Simulation summary

- Zn2SnGeO6 [R3], -1.6% biaxial strain in the (0001) plane: PBEsol calculated E_g 1.46 eV
- In2PAs [P-4m2], +2% uniaxial strain along [001], other dimensions held: SevenNet-l3i5+D3(BJ) (machine-learned potential) lowest q = 0 optical phonon frequency ν_opt (minus sign if imaginary) 62.62 cm^-1
- TiV2 [No. 227], fixed HfV2 cell: PBEsol DOS within ~0.2 eV of E_F 2.478 states/eV per atom, spin polarisation near the Fermi level -39.84 %, maximum local spin moment 0.357 μ_B
- CuGaAsCl [No. 24], ε_biax = -0.8% in the (100) plane: HSE06 calculated E_g 1.25 eV
- CdHgBr4, sheet, +1.6% uniaxial strain in its plane, at right angles to a shortest lattice vector: PBE calculated direct band gap 2.143 eV
- Pb2ZrNbO6 [No. 99]: MACE-MPA-0 (machine-learned potential) average volume per atom 14.9 Å^3/atom
- BaSrTiPbO6 [No. 25], ε_biax = +1.6% in the (001) plane: PBE conduction-band effective mass 0.60 m_0
- high-temperature hexagonal CsCuCl3, at 3 GPa: PBE net magnetic moment μ 0.20 μB/atom
- diamond-cubic Ge [Fd-3m]: PBEsol average volume per atom 22.8 Å^3/atom [measured: volume 22.63 Å³/atom (diffraction)]
- AlB2P3 [Cmcm], at 4 GPa: rev-vdW-DF2 average volume per atom 13.4 Å^3/atom
- PtCuAl3 [No. 156]: AM05 E_f -0.58 eV atom⁻¹
- TiTa [No. 65], uniaxial strain ∥ [100]: +2.4%: CHGNet 0.3.0 (machine-learned potential) (remark: without LO-TO splitting) highest phonon wavenumber at q = 0 (without LO–TO splitting) 150 cm^-1
- CsTaS3 [No. 186]: r2SCAN+rVV10 (remark: doubtful: it includes the strain energy of another functional's geometry) E_f -1.41 eV atom⁻¹
- L12 YTl3: PBE density ρ 10.68 g/cc, mean nearest-neighbor separation 3.379 Å, lattice parameter a 4.779 Å, average distance from the Y site to its 12 nearest neighbors 3.379 Å [measured: a = 4.685 Å (diffraction)]
- KNaF2 [R-3m]: HSE06@PBE calculated E_g 8.35 eV
- ordered Ga0.75Al0.25As [No. 156], ε_biax = +1% in the (0001) plane: PBEsol lattice parameter a 4.051 Å, c-axis lattice parameter 26.29 Å, density ρ 4.761 g/cc, mean nearest-neighbor separation 2.473 Å, shortest Al–X distance (X in the first shell) 2.471 Å, longest Al–neighbour distance in the first coordination sphere 2.474 Å
- TaZrSi2 [No. 166], ε_biax = +1% in the (0001) plane: MACE-MPA-0 (machine-learned potential) lowest q = 0 optical phonon frequency ν_opt (minus sign if imaginary) 133.6 cm^-1
- C [No. 166], (0001) plane strained biaxially by +2.4%, remaining dimensions unchanged: vdW-DF2 strain energy per atom 34.13 meV per atom, average of the two in-plane principal stresses (tension taken as positive) 23.81 GPa
- WMo6 [Fmmm], +1.5% biaxial strain in the (001) plane: r2SCAN+rVV10 average volume per atom 15.9 Å^3/atom
- LaSiGeTaO8 [No. 119]: r2SCAN E_f -2.81 eV atom⁻¹
- AgTlS [No. 62]: r2SCAN+SOC conduction-band effective mass 0.34 m_0
- RhCo3 [Cmmm], +1.6% biaxial strain in the (010) plane: PBEsol DOS within ~0.2 eV of E_F 1.324 states/eV per atom, spin polarisation near the Fermi level -57.68 %, maximum local spin moment 1.907 μ_B
- KLaSTe [R3m]: PET-OMat-S (machine-learned potential) compression modulus 29 GPa
- Hf5TiN6 [No. 10]: r2SCAN DOS within ~0.4 eV of E_F 0.312 states/eV per atom
- GeBi2Te4 [R-3m], -1% biaxial strain in the (0001) plane: rVV10 lowest q = 0 optical phonon frequency ν_opt (minus sign if imaginary) 28.22 cm^-1
- NaZrS2 [No. 160]: PBE calculated E_g 0.00 eV
- LiBeBi [No. 194]: PET-MAD-S 1.6 (machine-learned potential) compression modulus 38 GPa
- HfPtSi [No. 62]: r2SCAN E_f -1.16 eV atom⁻¹
- NbRu [No. 166]: PBEsol E_f 0.07 eV atom⁻¹
- ZrMn6Al3As3 [No. 187]: TPSS net magnetic moment μ 0.91 μB/atom
- Ruddlesden-Popper Ba2ZrO4 [I4/mmm]: PBE average volume per atom 17.4 Å^3/atom [measured: volume 17.16 Å³/atom (diffraction)]
- CLYC (Cs2LiYCl6), uniaxial strain ∥ [110]: +2%: PBEsol average volume per atom 28.1 Å^3/atom [measured: unstrained Cs2LiYCl6 (Fm-3m): volume 28.82 Å³/atom (diffraction)]